Calculations on B2 ScRu in Pm-3m with PBE yield a density of states within about 0.2 eV of the Fermi level of 0.965 states/eV per atom and a mean Fermi velocity of 4.977 10⁵ m/s.
With r2SCAN+D3(BJ)-ATM+SOC, we obtain for Bi2Te3 in R-3m (-0.8% biaxial strain in the (0001) plane) an energy relative to the unstrained cell of 0.872 meV/atom and a mean in-plane stress, positive in tension of -0.505 GPa.
With LDA, we obtain for Ru2Co2Zn2SiGe in P-4m2 (+6.75% shear strain between [100] and [001]) (remark: doubtful) a density of states within about 0.2 eV of the Fermi level of 0.400 states/eV per atom.
Calculations on CdFeOS in R3m (-1.5% uniaxial strain along [0001], other dimensions held) with PBEsol yield a calculated band gap of 0.0 eV.
Calculations on KLaTe2 in R-3m (+1% uniaxial strain along [1-100]) with MACE-MPA-0 (machine-learned potential) yield a volume of 40 Å³ per atom. In the lab, unstrained KLaTe2 (R-3m) shows a volume of 38.36 Å³/atom (diffraction).
With PBE0@PBE, we obtain for Ta2O5 in Pmm2 a calculated band gap of 4.5 eV. When Ta2O5 (phase not stated) is measured, the band gap is 3.85 eV (crystalline).
Calculations on Ta3NbO10 in Pm (+2.4% biaxial strain in the (001) plane) with r2SCAN (remark: doubtful) yield a hole mass (harmonic mean over directions) of 5.362 m_e.
With r2SCAN, we obtain for VO in Pm-3m a density of states within about 0.2 eV of the Fermi level of 0.555 states/eV per atom, a shear modulus (Hill average) of 167.7 GPa, a Young's modulus (Hill average) of 419.8 GPa, an elastic constant C11 of 613.8 GPa, an elastic constant C12 of 115.5 GPa and an elastic constant C44 of 128.1 GPa.
With PBEsol, we obtain for Bi2FeAlO6 in C2/m (at 8 GPa) a volume of 11 Å³ per atom.
With HSE06, we obtain for a free-standing 2D crystal of InGaS2 (+1% biaxial strain in its plane) (remark: doubtful) an ionization potential of 7.0 eV.
With r2SCAN, we obtain for ScGaO3 in C2/m (on the lattice of LuGaO3) a mean electron mass of 0.43 electron masses.
With PBE, we obtain for HfTa2C3 in C2/m (-3% uniaxial strain along [010]) a longest distance from Hf to its first shell of neighbours of 2.291 Å and a mean transverse strain of 0.700 %.
With MACE-MPA-0 (machine-learned potential), we obtain for YTlGe in Cmcm (remark: without LO-TO splitting) a top optical phonon of 136 cm⁻¹.
With r2SCAN, we obtain for BaAl2TiO6 in R32 (remark: doubtful: it includes the strain energy of another functional's geometry) an energy of formation of -3.0 eV per atom.
With PBEsol, we obtain for WMoN2 in P3m1 (+2.25% uniaxial strain along [0001], other dimensions held) a lowest optical phonon at the zone centre (negative if imaginary) of 97.08 cm⁻¹.
With PBE, we obtain for TaZrMo4 in F-43m (at 10 GPa) a calculated band gap of 0.0 eV.
Calculations on TiO2 in Pnma (-4.5% biaxial strain in the (001) plane) with Buckingham (force field) (remark: doubtful: it relaxed to a cell whose proportions differ from the given one's by over 8%) yield an energy relative to the unstrained cell of 10.08 meV/atom and a mean in-plane stress, positive in tension of -2.137 GPa.
Calculations on MnTe in P63/mmc (-1.5% biaxial strain in the (0001) plane) with PBEsol yield a volume of 21 Å³ per atom. As measured, unstrained MnTe (Fm-3m) has a volume of 26.73 Å³/atom (diffraction).
With GFN1-xTB (tight binding), we obtain for CSi2 in P-3m1 (-0.75% uniaxial strain along [11-20]) (remark: doubtful: it relaxed to a cell whose proportions differ from the given one's by over 8%) a density of states within about 0.2 eV of the Fermi level of 0.167 states/eV per atom, an energy relative to the unstrained cell of 0.532 meV/atom and a uniaxial stress, positive in tension of -1.351 GPa.
Calculations on CuCl in I41/amd (+2.4% uniaxial strain along [100]) with PBEsol yield an energy relative to the unstrained cell of 0.424 meV/atom and a uniaxial stress, positive in tension of 0.408 GPa.
Calculations on Rb4MgMn3F12 in Im-3m with PBE+U yield an energy of formation of -3.2 eV per atom.
With PBE+D3(BJ), we obtain for Ga2SeS in R3m a calculated smallest direct gap of 1.142 eV.
Calculations on EuCaHfTiO6 in F-43m with PBE yield a calculated band gap of 0.0 eV.
With MS2, we obtain for Li3Cl2Br in P-6m2 an energy of formation of -1.8 eV per atom.